Computed values

r²SCAN+rVV10 predicts that C₄H₆BCrF₅N₂ (space group C2/c, No. 15) has a ∂Eg/∂p of -51.6 meV/GPa, a calculated derivative of the band gap with respect to ln V of 0.69 eV, a calculated volume deformation potential of the minimum direct band gap of 0.70 eV, a volume dependence of the magnetic moment, ∂ln m/∂ln V of 0.03 and a bulk modulus of elasticity of 13.4 GPa.
r²SCAN+rVV10 predicts that C6H4AgN3O3 (space group P-1) has a mean atomic volume of 10 Å³/atom. Experiment gives it a volume of 10.12 Å³/atom (153 K, diffraction).
r²SCAN+rVV10 predicts that K₃NaMg₂Cl₈ (space group P-3m1, No. 164) has an energy spacing of the two uppermost valence bands of 0.03 eV.
r2SCAN meta-GGA predicts that RhZnGe (space group P4/nmm, No. 129) has a 400–700 nm absorption cross section per volume of a sphere in water in the small-particle limit of 16 μm²/μm³ and a 700–1350 nm absorption cross section per volume of a sphere in water in the small-particle limit of 7.0 μm²/μm³.
r²SCAN+rVV10 predicts that AlNSBr₃ (space group P2₁/c, No. 14) has a G-modulus of 7.8 GPa, an E-modulus of 19.6 GPa, a lateral contraction ratio ν of 0.26, a ρ of 3.22 g/cm³, a bulk modulus of elasticity of 12.5 GPa and a universal anisotropic index of 1.2.
r²SCAN+rVV10 gives C₃H₈N₂O₆Zn (space group P2₁2₁2₁, No. 19) a n(C 2p) per atom summed over filled states of 1.9, a centre of gravity of the occupied C 2p states with respect to the top of the valence band of -6.30 eV, a n(O 2p) per atom summed over filled states of 4.8 and a centre of gravity of the occupied O 2p states with respect to the top of the valence band of -3.51 eV.
r2SCAN meta-GGA gives V₄Rh₅In (space group P4/mmm, No. 123) an E_form of -0.4 eV atom⁻¹.
r²SCAN+rVV10 gives NaLiPo (space group P4/nmm, No. 129) an energy spacing of the two uppermost valence bands of 0.00 eV.
r2SCAN meta-GGA gives V₂RhIr₅ (space group Amm2, No. 38) a mean atomic volume of 14 Å³/atom.
r²SCAN+U+rVV10 predicts that NH₄Fe(SO₄)₂·2H₂O (space group P1, No. 1) has a mean Fe spin moment together with the spin it induces in its surroundings of 5 Bohr magnetons.
r2SCAN meta-GGA predicts that HfZrNi₂Pd₂In₂ (space group P-4m2, No. 115) has a G-modulus of 45.1 GPa, an E-modulus of 123 GPa, a lateral contraction ratio ν of 0.37, a ρ of 10.4 g/cm³, a bulk modulus of elasticity of 155 GPa and a universal anisotropic index of 1.1.
r2SCAN meta-GGA predicts that ZnTeO₃ (space group P2₁/c, No. 14) has a n(Zn 3d) per atom summed over filled states of 9.9, a centre of gravity of the occupied Zn 3d states with respect to the top of the valence band of -4.70 eV, a n(Te 5s) per atom summed over filled states of 1.4, a centre of gravity of the occupied Te 5s states with respect to the top of the valence band of -8.13 eV, a n(Te 5p) per atom summed over filled states of 1.9 and a centre of gravity of the occupied Te 5p states with respect to the top of the valence band of -4.31 eV.
r²SCAN+rVV10 gives BaSr₂O (space group Fd-3m, No. 227) a mean atomic volume of 43 Å³/atom.
r2SCAN meta-GGA predicts that ScZr₂Si₂ (space group P4/mbm, No. 127) has an unscreened free-carrier plasma energy ħω_p of 2.54 eV, an unscreened plasma energy (minimum over polarisation directions) of 2.44 eV, a lowest plasmon energy ħω_pl of 16.90 eV, an αs (opaque sample) of 48 %, a visible light transmittance of a 10 nm film of 24 % and a spectral width of the hyperbolic regime of 0.00 eV.
r2SCAN meta-GGA gives Ti₃CrRu₄ (space group P4/mmm, No. 123) a N(EF) of 0.33 per eV per atom.
r²SCAN+rVV10 gives LiNpCl5 (space group C2/c) a magnetization M of 0.4 μB/atom.